Simulation summary

[r2SCAN] LaMg (space group Cmcm, orthorhombic): mean atomic volume = 32 Å³/atom [lab value: LaMg (Pm-3m): volume 31.05 Å³/atom (diffraction)]
[HSE06] GaAl5Sb6 (space group C222): computed minimum vertical band gap = 1.592 eV
[PBEsol] CaGa2TiO6 (space group R3, rhombohedral): mean atomic volume = 11 Å³/atom
[HSE06] MgZrIrRh (space group F-43m, cubic): K0 = 182 GPa
[HSE06] BaBi2ZrO6 (space group R-3, rhombohedral): computed band gap Eg = 3.9 eV
[PBEsol] YZr2N3 (space group I4/mmm, tetragonal): average DOS within approximately ±0.2 eV of the Fermi level = 0.266 states/eV per atom, ħω_p (directional average) = 6.414 eV, intraband plasma energy for polarisation parallel to the basal plane = 6.723 eV, c-axis Drude plasma frequency = 5.746 eV, ρ0λ averaged over transport directions = 10.89 10⁻¹⁶ Ω m², ρ0λ within the basal plane = 10.14 10⁻¹⁶ Ω m²
[PBEsol] NiPd3In4 (space group Im-3m, cubic): mean atomic volume = 17 Å³/atom
[HSE06] WZrTa2Ge2 (space group I4mm, tetragonal): average DOS within approximately ±0.2 eV of the Fermi level = 0.429 states/eV per atom
[r2SCAN] Y6C2NO3 (space group C2/m): average DOS within approximately ±0.4 eV of the Fermi level = 0.136 states/eV per atom, highest Gamma-point phonon wavenumber of the calculated cell = 561.9 cm-1, energy relative to the composition-weighted average of Y2NO and Y2CO in their R-3m forms = -34.44 meV per atom
[r2SCAN] K2ScSbTe4 (space group P2/m, monoclinic): static dielectric constant ε0 = 25
[LDA] TiWSi2 (space group Pmn21) (remark: doubtful: it includes the strain energy of another functional's geometry): formation energy = -0.5 eV per atom
[SCAN+rVV10] Zr3N2 (space group R-3m, rhombohedral), at 4.5 gigapascals (remark: doubtful: the average over energy may be far from the value at the Fermi level itself, and can even change the other way): average DOS within approximately ±0.2 eV of the Fermi level = 0.436 states/eV per atom
[r2SCAN] CaSn2Se3 (space group P-3m1): mean atomic volume = 27 Å³/atom
[AM05] CoNiP (space group P-62m, hexagonal), at the lattice parameters of RhNiP: average DOS within approximately ±0.2 eV of the Fermi level = 0.762 states/eV per atom, near-EF spin polarization = -17.23 %, maximum local spin moment = 0.099 μ_B
[HSE06] stannite Cu2ZnSiTe4 (space group I-42m): mean atomic volume = 27 Å³/atom
[MACE-MPA-0 (machine-learned potential)] CaSnO2S (space group P4mm, tetragonal): formation energy = -2.0 eV per atom
[HSE06] Hf4Sn2Bi3Sb3 (space group Fmm2, orthorhombic): formation energy = -0.3 eV per atom
[optPBE-vdW] TeSe2 (space group C2, monoclinic) (remark: doubtful: it relaxed to a cell whose proportions differ from the given one's by over 8%; without LO-TO splitting): maximum zone-center phonon frequency (no LO-TO splitting) = 173 cm-1
[optB88-vdW] InSbSe4 (space group C2/m): mean atomic volume = 26 Å³/atom
[LDA] Cs2CoS2F (space group P-3m1, trigonal), ε_[0001] = +1.5%, uniaxial: strain energy Es = 1.415 meV per atom, uniaxial stress (tension positive) = 1.476 GPa
[r2SCAN+rVV10] TiRu2PtAl2 (space group Cmmm, orthorhombic): formation energy = -1.0 eV per atom
[PBEsol] CsY2TlSe4 (space group P-6m2, hexagonal), ε_[0001] = -1%, uniaxial: strain energy Es = 0.583 meV per atom, uniaxial stress (tension positive) = -0.632 GPa
[r2SCAN] MgCdHg2S4 (space group Cm, monoclinic): conduction-band effective mass = 0.11 m_e
[r2SCAN] ZrPtGe (space group F-43m, cubic), at 3 gigapascals: mean atomic volume = 19 Å³/atom [lab value: ZrPtGe (Pnma) at ambient pressure: volume 16.91 Å³/atom (295 K, diffraction)]
[HSE06] W3MoRu2 (space group Cmmm): average DOS within approximately ±0.2 eV of the Fermi level = 0.581 states/eV per atom
[PBEsol] AlBAsSb (space group Pmm2, orthorhombic), biaxial ε∥ = -0.5%, (001) plane: lowest zone-centre optic mode frequency (negative when imaginary) = 64.84 cm-1, average κL at room temperature = 40.78 W m⁻¹ K⁻¹, Tr(κL)/3 at room temperature with zero isotopic mass variance = 41.86 W m⁻¹ K⁻¹
[PET-MAD-S 1.6 (machine-learned potential)] Cd2AgZn (space group P4mm, tetragonal) (remark: doubtful: it relaxed to a cell whose proportions differ from the given one's by over 8%): formation energy = 0.0 eV per atom
[PBEsol] TiRh2 (space group P2/m, monoclinic): average DOS within approximately ±0.4 eV of the Fermi level = 0.692 states/eV per atom
[PET-OMat-S (machine-learned potential)] MnTlAl2 (space group I4/mmm, tetragonal) (remark: not the ground state; without LO-TO splitting): maximum zone-center phonon frequency (no LO-TO splitting) = 261 cm-1
[PET-OMat-S (machine-learned potential)] Mn3FeAl4 (space group P4/mmm) (remark: doubtful: it relaxed to a cell whose proportions differ from the given one's by over 8%; without LO-TO splitting): maximum zone-center phonon frequency (no LO-TO splitting) = 343 cm-1
[optPBE-vdW] TiZnAl (space group P-6m2, hexagonal), at the lattice parameters of TiZnGa: average DOS within approximately ±0.2 eV of the Fermi level = 0.487 states/eV per atom, Fermi-surface average of vF = 3.365 10⁵ m/s, ħω_p (directional average) = 3.189 eV, intraband plasma energy for polarisation parallel to the basal plane = 2.044 eV, c-axis Drude plasma frequency = 4.707 eV, ρ0λ averaged over transport directions = 18.33 10⁻¹⁶ Ω m²
[PBEsol] Al5P4As (space group Imm2): K0 = 84 GPa